rhombohedral RbLaS2 (R-3m, No. 166), -2% biaxial strain parallel to (0001)
functional: WC
remark: without LO-TO splitting
top zone-centre optical mode: 250 cm^-1

tetragonal strontium aluminum tantalate (Sr2AlTaO6) (I4/m, No. 87)
functional: DFT (PBEsol)
εs: 25
expt.: Sr2AlTaO6 (Fm-3m): static permittivity = 12

BePbSTe (R3m), +1.2% uniaxial strain along [11-20]
functional: rev-vdW-DF2
⟨vF⟩: 11.02 10⁵ m/s
strain energy: 0.051 meV/atom
uniaxial stress σ (positive in tension): 0.093 GPa

2H-copper(I) gallium oxide, -1% biaxial strain parallel to (0001)
functional: HSE06+D3(BJ)-ATM
calculated minimum direct band gap: 3.543 eV
expt.: unstrained CuGaO2 (Pna21): band gap = 1.47 eV (powder, diffuse reflectance absorption edge)

trigonal SnSi4C5 (P3m1, No. 156), +4.5% [11-20] uniaxial strain
functional: PET-OMAD-S+D3(BJ) (machine-learned potential)
strain energy: 23.82 meV/atom
uniaxial stress σ (positive in tension): 14.75 GPa

tetragonal In2BAlN4 (I-4, No. 82), (001) biaxial strain, ε∥ = +2%, ε⊥ = 0
functional: PBE+D4
strain energy: 11.79 meV/atom
average in-plane stress (tensile positive): 8.162 GPa

MgTiO3 (Pm-3m)
functional: DFT (PBEsol)
cell volume per atom: 11 A^3/atom
expt.: MgTiO3 (R-3): volume = 10.25 Å³/atom (diffraction)

KNiF3 (I4/mcm)
functional: vdW-DF-C09
remark: not the ground state
largest single-site spin moment (m_max): 1.720 Bohr magnetons
expt.: KNiF3 (cubic, Pm-3m): ordered moment = 2.2 μB (for Ni, 4.2 K)

monoclinic Sc2GaAl3N6 (C2/m, No. 12), C2/m-type order, 43% pairs of dissimilar atoms
functional: HSE06 hybrid DFT
calculated electronic band gap: 2.6 eV

cubic Ti2CrPt (Fm-3m, No. 225), in the unit cell of Ti2MoPt
functional: DFT (PBEsol)
incompressibility: 159 GPa

zinc blende indium monobismuthide, +2% biaxial strain parallel to (110)
functional: DFT (PBEsol)
ρ_calc: 6.996 g/cm³
average nearest-neighbour interatomic distance: 2.916 Å
shortest Bi nearest-neighbour distance: 2.916 Å
maximum first-shell Bi–neighbour separation r_max: 2.932 Å
strain perpendicular to the (110) plane: -1.839 %

trigonal Cd2HgTe3 (P3m1, No. 156)
functional: DFT (PBEsol)
VRH shear modulus G: 13.58 GPa
VRH Young's modulus: 36.74 GPa
elastic tensor component C11: 63.60 GPa
elastic tensor component C12: 32.78 GPa
elastic tensor component C13: 28.46 GPa
elastic tensor component C33: 67.06 GPa

VReS4, nanosheet, in-plane εxx = εyy = -1%
functional: DFT (PBEsol)
VBM depth below vacuum: 5.7 eV

LiScBr4 (Cmmm)
functional: r2SCAN meta-GGA
remark: doubtful
effective mass of electrons: 1.52 m_0

2H-tungsten telluride (P63/mmc, No. 194)
functional: r²SCAN+rVV10
cell volume per atom: 26 A^3/atom

tetragonal CsRb (P4/mmm, No. 123)
functional: optB86b-vdW
cell volume per atom: 94 A^3/atom